First-principles data

When 2H-carborundum [P63mc, #186] (-0.5% uniaxial strain along [0001]) is calculated with DFT (LDA), the cell volume per atom is 10.0 Å3/atom. In the lab, unstrained SiC (P63mc) shows a volume of 10.34 Å³/atom (diffraction).
When Fe3Ni2 [P4/mmm] (-0.75% biaxial strain in the (100) plane) is calculated with PET-OMat-S (machine-learned potential), the cell volume per atom is 11.2 Å3/atom.
We ran MEAM (force field) on tetragonal Mg2Al5 [I4/mmm, #139] (+2.4% uniaxial strain along [110], other dimensions held) and found that its ΔE vs. the undeformed cell is 2.714 meV/atom and its uniaxial stress σ (positive in tension) is 1.936 GPa.
When NaPSeTe [P3m1] (at 4.5 GPa) is calculated with PBE+D3 (remark: doubtful: the gap is so narrow that the bands may be crossed or inverted), the computed Eg (direct) is 0.113 eV.
When rhombohedral Mg2AsI [R3m, #160] (+3% biaxial strain in the (0001) plane, other dimensions held) is calculated with PET-OMAD-S (machine-learned potential), the lowest optical-branch frequency at the BZ center (negative for an imaginary mode) is 39.31 cm-1.
We ran r2SCAN+rVV10 on Pt3PdGe2Si2 [Pm] and found that its mean density of states in a window of roughly ±0.2 eV centred on EF is 0.247 states/eV per atom.
We ran PBEsol0 on monoclinic hafnium orthosilicate [P2, #3] and found that its computed Eg (direct) is 7.127 eV.
We ran DFT (r2SCAN) on tetragonal MoRe2O9 [P4/mmm, #123] and found that its mean density of states in a window of roughly ±0.4 eV centred on EF is 0.165 states/eV per atom.
When Mn2ZrTiO6 [R3] (+1.2% biaxial strain in the (0001) plane) is calculated with LDA+U (remark: not the ground state), the computed E_gap is 1.59 eV.
When Sn2SeTe3 [P3m1] is calculated with DFT-PBE, the mean density of states in a window of roughly ±0.2 eV centred on EF is 0.556 states/eV per atom.
When orthorhombic TaNbAsP [Imm2, #44] (+0.75% biaxial strain in the (001) plane) is calculated with vdW-DF, the computed E_gap is 0.00 eV.
When hexagonal W2TaSnS8 [P-6m2, #187] is calculated with rev-vdW-DF2, the formation energy is -0.77 eV atom⁻¹.
When gallium(III) nitride (on the lattice of AlN) is calculated with DFT-PBEsol (remark: without LO-TO splitting), the ω_max(Γ) is 760 cm-1. In the lab, unstrained GaN (P63mc) shows a highest zone-centre phonon of 692 cm⁻¹ (300 K, inelastic x-ray scattering).
When a sheet of VPtS2Se2 (on the lattice of VSnS2Se2) is calculated with DFT (LDA), the vacuum work function is 5.80 eV.
When rhombohedral Mn3SnN [R-3m, #166] is calculated with DFT (LDA), the magnetic moment per atom is 0.00 μB per atom. Experimentally, Mn3SnN (perovskite, Pm-3m) has a saturation moment per atom of 0.396 μB (ferromagnetic, per Mn atom).
We ran DFT (r2SCAN) on monoclinic Cu2Cr6B4O17 [Cm, #8] and found that its highest spin moment of any atom is 2.870 Bohr magnetons.
We ran DFT-PBEsol on monoclinic YSc6InN8 [C2/m, #12] (at 9 GPa) and found that its cell volume per atom is 11.4 Å3/atom.
We ran DFT (r2SCAN) on orthorhombic ordered Zr0.8Hf0.2Se2 [Immm, #71] and found that its density is 6.231 g/cc, its mean nearest-neighbour distance is 2.835 angstrom, its unit-cell edge length a is 4.657 angstrom, its b-axis length is 6.570 angstrom, its unit-cell edge length c is 23.22 angstrom and its avg. NN distance at the Se site (4 neighbors) is 2.847 angstrom.
We ran Stillinger-Weber (force field) on HgZnS2 [P3m1] (+3% uniaxial strain along [11-20], other dimensions held) and found that its ΔE vs. the undeformed cell is 7.950 meV/atom and its uniaxial stress σ (positive in tension) is 3.745 GPa.
When orthorhombic HfWO5 [Pmn21, #31] (-1% uniaxial strain along [001]) is calculated with DFT-PBE, the computed Eg (direct) is 0.937 eV.
We ran PW91 on HfSnO4 [P21/c] and found that its ΔE (vs. P-4m2 phase) is -28.59 meV/atom.
We ran PET-OMAD-S (machine-learned potential) on trigonal TaWGe [P3m1, #156] and found that its cell volume per atom is 17.0 Å3/atom.
When CuFeSe2 [P3m1] (+1.5% biaxial strain in the (0001) plane) is calculated with DFT-PBEsol, the mean density of states in a window of roughly ±0.2 eV centred on EF is 1.067 states/eV per atom, the avg. Fermi velocity vF is 1.829 10⁵ m/s, the near-EF spin polarization is -39.42 % and the highest spin moment of any atom is 3.105 Bohr magnetons.
When tetragonal BST 50/50 [P4/mmm, #123] (on the lattice of BaCaTi2O6) is calculated with DFT-PBEsol, the Voigt–Reuss–Hill shear modulus is 120.1 GPa, the modulus of elasticity (Hill average) is 299.7 GPa, the elastic stiffness constant C11 is 356.7 GPa, the elastic stiffness constant C12 is 120.2 GPa and the elastic stiffness constant C13 is 116.0 GPa.
When trigonal aluminium antimonate [P3121, #152] is calculated with DFT (r2SCAN), the computed Eg (direct) is 3.461 eV.
When TaMo3C4 [Cmmm] is calculated with DFT-PBE, the formation energy is -0.08 eV atom⁻¹.
We ran SCAN on MnFePtNi [Pmmm] (+4.5% shear strain between [100] and [010]) and found that its computed E_gap is 0.00 eV.
We ran MACE-MPA-0 (machine-learned potential) on Cd2Bi2O7 [Fd-3m] and found that its Voigt–Reuss–Hill shear modulus is 52.66 GPa, its modulus of elasticity (Hill average) is 134.9 GPa, its elastic stiffness constant C11 is 179.4 GPa, its elastic stiffness constant C12 is 64.47 GPa, its elastic stiffness constant C44 is 49.68 GPa and its Poisson's ratio (Voigt–Reuss–Hill average) is 0.281.
We ran MACE-MPA-0 (machine-learned potential) on orthorhombic HgSTe4 [Pmmn, #59] and found that its cell volume per atom is 31.6 Å3/atom.
When hexagonal NbMo2ReS8 [P-6m2, #187] (+1.6% biaxial strain in the (0001) plane) is calculated with PBE+D3(BJ), the magnetic moment per atom is 0.04 μB per atom.
When monoclinic Mg5Zn2O7 [C2/m, #12] is calculated with MACE-MPA-0+D3(BJ) (machine-learned potential), the formation energy is -2.55 eV atom⁻¹.
We ran Tersoff (force field) on tetragonal germanium [P43212, #96] (+1.5% uniaxial strain along [110]) and found that its ΔE vs. the undeformed cell is 1.006 meV/atom and its uniaxial stress σ (positive in tension) is 0.988 GPa.